First-principles data

Q: What does DFT-PBEsol give for the magnesium cadmium mercury telluride Mg₂CdHgTe₄ (space group I-4)?
A: The cell volume per atom is 33.9 Å³ per atom.

Q: What does PET-OMAD-S (machine-learned potential) give for CdZn4S2Te3 (space group R3m)?
A: The cell volume per atom is 25.5 Å³ per atom.

Task: estimate the PET-MAD-S 1.6 (machine-learned potential) result for La2 S1 Te2 (space group Cmc2₁).
Answer: cell volume per atom 33.8 Å³ per atom

Q: What does PET-MAD-S 1.6 (machine-learned potential) give for Hg3 S1 Te2 (space group Imm2)?
A: The cell volume per atom is 32.1 Å³ per atom.

Task: estimate the PET-MAD-S 1.6 (machine-learned potential) result for the Sc-Zr-Ag compound Sc₅ZrAg₄ (space group P4/mmm).
Answer: cell volume per atom 20.8 Å³ per atom

Task: estimate the PET-OMat-S (machine-learned potential) result for the barium palladium phosphide BaPd₂P₄ (space group I4/mmm).
Answer: cell volume per atom 20.2 Å³ per atom

Task: estimate the DFT-PBEsol result for the Fe-Pt compound Fe₄Pt (space group I4/m).
Answer: cell volume per atom 12.1 Å³ per atom

Q: What does DFT-r2SCAN give for Cs3K3H4F2 (space group C2)?
A: The cell volume per atom is 25.9 Å³ per atom.

Task: estimate the DFT-r2SCAN result for C1 Hf2 N2 V1 (space group P3m1).
Answer: cell volume per atom 10.9 Å³ per atom

Q: What does PET-MAD-S 1.6 (machine-learned potential) give for the Hf-Ta-Rh-Zn compound Hf₂TaRh₃Zn₆ (space group Cmm2)?
A: The cell volume per atom is 15.4 Å³ per atom.

Q: What does MACE-MPA-0 (machine-learned potential) give for Hf2ZrIrAu2Al3 (space group Amm2)?
A: The cell volume per atom is 18.1 Å³ per atom.

Task: estimate the DFT-r2SCAN result for Ba6Sr5Mg (space group C2/m).
Answer: cell volume per atom 57.9 Å³ per atom

Q: What does DFT-PBEsol give for W2Co2Cu3Ni (space group Fmmm)?
A: The cell volume per atom is 12.0 Å³ per atom.

Q: What does MACE-MPA-0 (machine-learned potential) give for the barium copper arsenide BaCuAs (space group Cmcm)?
A: The cell volume per atom is 25.6 Å³ per atom.

Q: What does PET-OMat-S (machine-learned potential) give for Y3Sc7 (space group C2/m)?
A: The cell volume per atom is 26.9 Å³ per atom.

Q: What does PET-OMat-S (machine-learned potential) give for the niobium nickel silicide Nb₂Ni₃Si (space group P6₃/mmc)?
A: The cell volume per atom is 13.1 Å³ per atom.

Task: estimate the DFT-PBEsol result for the Ti-Mo-Rh compound Ti₃MoRh (space group Cmcm).
Answer: cell volume per atom 15.0 Å³ per atom

Q: What does DFT-PBEsol give for monoclinic CsSnCl₃?
A: The cell volume per atom is 33.5 Å³ per atom.
As measured, CsSnCl3 (P21/c) has a volume of 34.30 Å³/atom (diffraction).

Task: estimate the MACE-MPA-0 (machine-learned potential) result for the Zr-Ti-Al compound Zr₂TiAl (space group Fm-3m).
Answer: cell volume per atom 19.5 Å³ per atom

Task: estimate the PET-OMat-S (machine-learned potential) result for the Ba-Pd-Au compound BaPd₂Au (space group R-3m).
Answer: cell volume per atom 25.5 Å³ per atom

Task: estimate the LAK result for Br2 Cd1 Cl1 Cs1 (space group P4/mmm).
Answer: cell volume per atom 33.2 Å³ per atom

Task: estimate the DFT-PBEsol result for the Pd-Pt-Ni-Sn compound PdPtNi₂Sn₄ (space group P4mm).
Answer: cell volume per atom 17.6 Å³ per atom

Q: What does rVV10 give for the scandium indium tin fluoride ScInSnF₆ (space group P3)?
A: The cell volume per atom is 17.1 Å³ per atom.

Task: estimate the DFT-HSE06 result for BaSiS3 (space group C2/m).
Answer: cell volume per atom 25.6 Å³ per atom

Task: estimate the MACE-MPA-0 (machine-learned potential) result for the potassium lithium arsenide KLi₂As (space group Pmmn).
Answer: cell volume per atom 23.9 Å³ per atom

Q: What does LAK give for B1 C1 Na1 (space group P-6m2)?
A: The cell volume per atom is 9.4 Å³ per atom.

Task: estimate the DFT-PBEsol result for Ni2Si (space group Pmmn).
Answer: cell volume per atom 10.7 Å³ per atom
In the lab, Ni2Si (P63/mmc) shows a volume of 10.51 Å³/atom (diffraction).

Q: What does DFT-r2SCAN give for the yttrium iridium oxide Y₂Ir₂O₇ (space group Fd-3m)?
A: The cell volume per atom is 11.9 Å³ per atom.

Task: estimate the PET-OMat-S+D3(BJ) (machine-learned potential) result for Mg2 S1 Te4 Zn3 (space group R3m).
Answer: cell volume per atom 27.8 Å³ per atom

Q: What does PET-OMAD-S (machine-learned potential) give for PbFCl-type BaFI?
A: The cell volume per atom is 28.0 Å³ per atom.
As measured, it has a volume of 28.74 Å³/atom (diffraction).

Q: What does r²SCAN+D3(BJ) give for the Ag-Cu-Al-Sn compound Ag₆Cu₃Al₂Sn₄ (space group C2/m)?
A: The cell volume per atom is 18.6 Å³ per atom.

Q: What does DFT-PBEsol give for the Ba-Ag-In compound BaAg₃In (space group I4mm)?
A: The cell volume per atom is 25.1 Å³ per atom.